compound	space group	case	method	remark	result	experiment
La4Se3O4	Amm2	-	r²SCAN	-	calculated VBM–CBM gap 1.7 eV	optical gap 1.9 eV (roughly, at an unstated temperature, by diffuse reflectance)
CaAuAs	Cmc21	-	GGA-PBEsol	-	average volume per atom 22 Å³ per atom	-
Fe1 Si2 Y1	#12	-	LDA	-	D(E) averaged from about 0.4 eV below to about 0.4 eV above EF 0.682 states/eV per atom	-
Ag2 Al1 In1 S2 Se2	#1	-	GGA-PBEsol	-	frequency of the lowest Γ-point optical mode (negative values denote imaginary frequencies) 28.31 cm-1	-
Hf1 O8 Pb1 Zr2	#121	-	HSE	-	calculated smallest valence-to-conduction band gap at the same k-point 3.640 eV	-
Ni2 Sn1	#129	-	vdW-DF-cx	doubtful: it includes the strain energy of another functional's geometry	ΔEf -0.1 eV atom⁻¹	-
Ca2MgTeO6	C2/m	-	SevenNet-0+D3(BJ) (machine-learned potential)	-	Hill shear modulus 62.66 GPa; VRH-averaged elastic modulus E 162.0 GPa; highest phonon frequency at q = 0 for the cell used in the calculation 755.5 cm-1; Poisson's ratio νH in the Hill approximation 0.293; longitudinal acoustic velocity (polycrystalline average) 6.814 km/s; S-wave velocity of the polycrystalline material 3.688 km/s	-
As1 Au3 S4	#31	-	r²SCAN	-	ΔEf 0.0 eV atom⁻¹	-
Cr1 Fe1 Ti2	#225	-	MACE-MPA-0 (machine-learned potential)	without LO-TO splitting	maximum zone-center phonon frequency (no LO-TO splitting) 250 cm-1	-
Ag2 Cd1 Te4 Zr1	#121	-	revTPSS	-	hole conductivity effective mass (directional harmonic mean) 0.783 m0	-
rock salt lanthanum monoselenide	#225	-	LDA	-	elastic stiffness coefficient c44 15.93 GPa; Poisson's ratio νH in the Hill approximation 0.312; longitudinal acoustic velocity (polycrystalline average) 4.396 km/s; S-wave velocity of the polycrystalline material 2.297 km/s; Debye temperature from elastic constants 255.9 K	Debye temperature 231 K (NaCl type, calorimetric, from specific heat at helium temperatures)
Pd3Mg	R-3m	-	GGA-PBEsol	-	average volume per atom 15 Å³ per atom	-
Hf1 O3 Sn1	#160	-	r2SCAN+rVV10	-	electron effective mass m* 0.39 m0	-
Hf1 Lu2 N3	#164	-	WC	doubtful: it includes the strain energy of another functional's geometry	ΔEf -2.2 eV atom⁻¹	-
CrAu5	Cmmm	-2.25% biaxial strain in the (001) plane	HSEsol	-	net spin moment 0.0 μ_B/atom	-
Ag1 Cl2 Rb1	#129	-	HSE	without LO-TO splitting	maximum zone-center phonon frequency (no LO-TO splitting) 219 cm-1	-